NbTa$_{2}$C$_{2}$Si in P$\bar{3}$m1 by DFT-PBEsol -> density of states within about 0.2 eV of the Fermi level 0.503 states/eV per atom
Co10NiAg in P3m1 by DFT-PBE -> formation energy 0.1 eV/atom
PbHg$_{4}$S$_{5}$ in Imm2, (100)-plane biaxial strain: -2% by DFT-PBE -> volume 28 Å³/atom
CoPb2TeO6 in Fm-3m, +3% biaxial strain in the (001) plane, other dimensions held by DFT-PBE (remark: not the ground state; doubtful) -> energy relative to the unstrained cell 15.14 meV/atom
Ni$_{2}$ZnGe in Fm$\bar{3}$m by MACE-MPA-0 (machine-learned potential) -> bulk modulus 145 GPa
2H-SiC in P63mc, -0.5% uniaxial strain along [0001] by DFT-PBE (remark: without LO-TO splitting) -> highest zone-center phonon frequency 823 cm-1; vs measured: unstrained SiC (3-layer polytype, F-43m): highest zone-centre phonon = 795 cm⁻¹ (Raman)
GaSe, atomically thin sheet, both in-plane lattice constants changed by +1.2% by DFT-PBE -> electron affinity 4.2 eV
InN in F$\bar{4}$3m, uniaxial strain ε = -1.5% along [110] by DFT-PBEsol -> lowest optical phonon at the zone centre (negative if imaginary) 451.7 cm⁻¹
ordered Sn$_{0.25}$Ge$_{0.125}$Si$_{0.625}$ in Cm, uniaxial strain ε = +0.8% along [001] by DFT-PBEsol -> volume 24 Å³/atom
RuMo in P$\bar{6}$m2, lattice parameters set to RuIr values by DFT-PBEsol -> resistivity times mean free path, ρλ (in the basal plane) 5.055 10⁻¹⁶ Ω m², resistivity times mean free path, ρλ (along c) 6.542 10⁻¹⁶ Ω m²
hcp Ru in P63/mmc, +2.25% biaxial strain in the (0001) plane by GFN1-xTB (tight binding) (remark: without LO-TO splitting) -> highest zone-center phonon frequency 200 cm-1
hcp Al in P6$_{3}$/mmc, initial structure: hcp by revPBE+D3(BJ) -> density of states within about 0.2 eV of the Fermi level 0.399 states/eV per atom, shear modulus (Hill average) 32.87 GPa, Young's modulus (Hill average) 88.01 GPa, energy relative to the fcc structure 39.06 meV/atom; vs measured: Al (Fm-3m): shear modulus = 25 GPa, Young's modulus = 70 GPa (thin rod)